{"compound": "CdPo", "space_group": "F-43m, cubic", "method": "PBEsol+SOC", "mean atomic volume [Å³ per atom]": 38, "experimental value": "volume = 37.01 Å³/atom (diffraction)"}
{"compound": "Mg3La3RuPd2", "space_group": "P-62m, hexagonal", "method": "r2SCAN", "mean density of states in a window of roughly ±0.2 eV centred on EF [states/eV per atom]": 0.664}
{"compound": "MnZnF4", "space_group": "Pnc2, orthorhombic", "method": "r²SCANh", "remark": "not the ground state", "calculated Eg [eV]": 3.2}
{"compound": "TiPtO4", "space_group": "Imm2, orthorhombic", "method": "r2SCAN", "calculated Eg [eV]": 0.2}